DFT results

1. Ta3Au2 [I4/mmm], (001) surface, 7.6 Å film: HSE06 hybrid DFT average DOS within approximately ±0.2 eV of the Fermi level 0.850 states/eV per atom
2. AsGe2Sb3Zn2 [C2, #5]: HSE06 hybrid DFT calculated electronic band gap 0.57 eV
3. Pb2S3Sn [Imm2, #44]: SCAN calculated minimum direct band gap 0.343 eV
4. Co2Ga3Ni [P4/mmm, #123]: PET-OMat-S (machine-learned potential) GH 54.34 GPa, polycrystalline Young's modulus (Hill) 146.8 GPa, elastic constant C11 222.2 GPa, elastic constant C12 117.0 GPa, elastic constant C13 153.6 GPa, elastic constant C33 179.2 GPa
5. Ag5PS4Cl2 [Cm], neutral Ag vacancy (3-fold site), 36-atom cell, from the pure elements: r2SCAN meta-GGA E_f 0.96 eV
6. Cr3Si4 [I4/mmm, #139]: PET-OMat-S (machine-learned potential) (remark: without LO-TO splitting) highest optical phonon frequency at Γ 464 cm^-1
7. Ni12P7Sc2 [P-6, #174], Ta_Sc (15-fold site), 1-in-4 replacement: r2SCAN meta-GGA substitution energy 2.26 eV
8. P3Ti4 [I-43d, #220], S_P, 1-in-12 replacement: BLYP average DOS within approximately ±0.4 eV of the Fermi level 0.767 states/eV per atom
9. Sr4Ni4Sn7Si [Cm]: SevenNet-0 (machine-learned potential) volume 24.1 Å³/atom
10. N5Ti2W3 [P-6m2, #187], Va_W⁰ (site 1 of 2), 40-atom supercell: DFT (PBEsol) average DOS within approximately ±0.4 eV of the Fermi level 0.383 states/eV per atom
11. CaSn4Sr2Zn3 [C222, #21], La_Sr, 1-in-6 replacement: r2SCAN+rVV10 average DOS within approximately ±0.4 eV of the Fermi level 0.223 states/eV per atom
12. Al3Ir [Cmcm, #63]: HSE12s average DOS within approximately ±0.2 eV of the Fermi level 0.172 states/eV per atom
13. AgCl6CrRb2 [R-3, #148], Se_Cl, 1-in-18 replacement: r2SCAN+rVV10 (remark: doubtful: the run may have ended in a false, metastable or unconverged electronic or spin state) net magnetic moment of the simulation cell (spin only) 10 μ_B
14. As2CaY2 [P4/mbm, #127], (100) surface, 11.6 Å thick: HSE06 hybrid DFT calculated electronic band gap 0.00 eV
15. BaFS [C2/m, #12], (100) surface, 11.7 Å thick: DFT (PBEsol) VBM depth below vacuum 3.32 eV
16. Al4Ge2NiY [R-3m, #166]: DFT (PBEsol) lowest Γ-point phonon frequency excluding acoustic modes (imaginary reported as negative) 91.30 cm^-1
17. UIrSi3 [I4mm], (100) surface, 6.2 Å film: PBEsol+D3(BJ) work function 4.25 eV
18. HfZr2Pd [P4/mmm], neutral Hf vacancy, 32-atom cell: DFT (PBEsol) average DOS within approximately ±0.4 eV of the Fermi level 0.971 states/eV per atom
19. S6Se2Sn3Ti [P3m1, #156], Va_S⁰ (site 4 of 6), 36-atom supercell: r2SCAN+D3(BJ) net magnetic moment of the simulation cell (spin only) 1.963 μ_B, maximum local spin moment 0.530 μ_B
20. O4PdPtRb2 [Amm2, #38]: r2SCAN meta-GGA a-axis lattice constant 5.982 angstrom, cell length b 4.785 angstrom, unit-cell edge length c 12.02 angstrom, mass density 5.180 g cm⁻³, nearest-neighbor distance averaged over all atoms 2.178 angstrom, minimum interatomic distance 1.957 angstrom
21. AgCaLaTe3 [Cmcm, #63]: r2SCAN meta-GGA elastic-constant Debye temperature TD 156.0 K
22. AlGaPtSc [Cmc2_1, #36], (110) surface, 11.5 Å thick: optB88-vdW calculated electronic band gap 0.00 eV
23. Ge7S2Se2Te3 [Cm], neutral Ge interstitial, 56-atom cell: HSE06 hybrid DFT calculated energy gap between occupied and unoccupied states 0.000 eV
24. GeHf2 [I4/mcm, #140]: r2SCAN meta-GGA a-axis lattice constant 6.590 angstrom, unit-cell edge length c 5.277 angstrom, mass density 12.45 g cm⁻³, nearest-neighbor distance averaged over all atoms 2.759 angstrom, mean bond length at the Ge site for 10-fold coordination 2.783 angstrom [measured: a = 6.595 Å (polycrystal, powder X-ray diffraction)]
25. Bi3S3SbTe3 [Cm, #8], Cu_i⁰, pure-element reservoirs, 30-atom supercell: r2SCAN+D3(BJ) E_f 1.18 eV
26. Ni2Pt4TiZr5 [Pm, #6]: MACE-MPA-0 (machine-learned potential) GH 36.98 GPa, polycrystalline Young's modulus (Hill) 101.8 GPa, ω_max(Γ) of the simulation cell 201.8 cm^-1, Poisson's ratio νH in the Hill approximation 0.377, longitudinal wave velocity of the polycrystalline aggregate 4.181 km/s, transverse elastic wave velocity in the polycrystal 1.858 km/s
27. AsLa6Sb2Te3 [P-1, #2], Va_Te⁰ (site 2 of 2), 36-atom supercell: HSE06 hybrid DFT average DOS within approximately ±0.4 eV of the Fermi level 0.385 states/eV per atom
28. Ga3NiPt4Sr2 [P-4m2, #115], Ni_i⁰, pure-element reservoirs, 30-atom supercell: HSE06 hybrid DFT (remark: doubtful: it includes the strain energy of another functional's geometry) E_f 1.57 eV
29. NbTaW6 [Cmmm, #65], C_i⁰, pure-element reservoirs, 32-atom supercell: r2SCAN+D3(BJ)-ATM E_f 1.08 eV
30. Al3IrRh2 [P4/mmm, #123]: DFT (PBEsol) volume 13.2 Å³/atom
31. As2Na2Th [P-3m1, #164], (10-11) surface, 13.7 Å thick: r2SCAN meta-GGA electron affinity 4.16 eV
32. Al5NbTi2 [I4/mmm, #139], (100) surface, 9.8 Å thick: PET-OMat-S (machine-learned potential) surface energy γ 1.57 J/m²